Simulation summary

| crystal | space group | case | method | result | measured |
|---|---|---|---|---|---|
| Mo2YLaN6 | Pm | +2.4% strain along [001], no Poisson relaxation | M06-HF | theoretical minimum direct band gap 7.829 eV | - |
| MgCdHgTe3 | Imm2 | - | HSE06 | theoretical minimum direct band gap 1.396 eV | - |
| SnSrNa2Br6 | R3 | - | r²SCAN+SOC | theoretical minimum direct band gap 3.659 eV | - |
| ordered Mg0.5Zn0.5O | P4/nmm | (001) in-plane biaxial strain of -1% | HSE06 | theoretical minimum direct band gap 4.798 eV | Mg0.5Zn0.5O (alloy, P63mc): band gap 4.5 eV (film) |
| Hf2CN4 | P-3m1 | - | HSE06 | theoretical minimum direct band gap 3.837 eV; directional harmonic mean hole mass ⟨1/m_h*⟩⁻¹ 1.306 mₑ | - |
| ordered Hg0.5Mg0.5Se | Pmc21 | - | LDA (VWN) | theoretical minimum direct band gap 0.521 eV | - |
| ZnCs4Sb2 | R-3m | fixed Fr4ZnSb2 cell | B1WC | theoretical minimum direct band gap 1.866 eV | - |
| Ga7PSb6 | I-4m2 | fixed Al7PSb6 cell | HSE06 | theoretical minimum direct band gap 0.648 eV | - |
| PbSnSi2S6 | P312 | - | HLE17 | theoretical minimum direct band gap 1.213 eV | - |
| TiAuAl | F-43m | on the lattice of HfAuAl | GW (G0W0@r²SCAN) | theoretical minimum direct band gap 1.299 eV | - |
| ordered In2STe1.5Se0.5 | P1 | (010) in-plane biaxial strain of -2% | vdW-DF-cx | theoretical minimum direct band gap 0.958 eV | - |
| HgZn7S8 | P3m1 | - | RS-DDH | theoretical minimum direct band gap 2.260 eV | - |
| TiLa2SrO6 | R-3 | fixed CaLa2TiO6 cell | GW (G0W0@PBE) | theoretical minimum direct band gap 5.612 eV | - |
| B3Al4P3As4 | R3m | - | r²SCAN | theoretical minimum direct band gap 0.882 eV | - |
| Sc2Sr2O5 | C2/m | - | GW (G0W0@r²SCAN) | theoretical minimum direct band gap 5.402 eV | - |
| CoVSi | F-43m | (001) in-plane biaxial strain of +2.4% | HSE06 | theoretical minimum direct band gap 1.626 eV | - |